Simulation summary

SnSe2 (R-3m) / r2SCAN+rVV10 / volume per atom: 26.8 Å^3/atom; vs expt.: SnSe2 (P-3m1): volume 25.64 Å³/atom (diffraction)
Tl3H2F (I4/mmm) / DFT-HSE06 (remark: doubtful: it relaxed to a cell whose proportions differ from the given one's by over 8%) / volume per atom: 25.1 Å^3/atom
LaZnGe (P-6m2) / HSEsol / volume per atom: 22.6 Å^3/atom
YCu4Zn2 (I4/mmm) / DFT-HSE06 / volume per atom: 15.0 Å^3/atom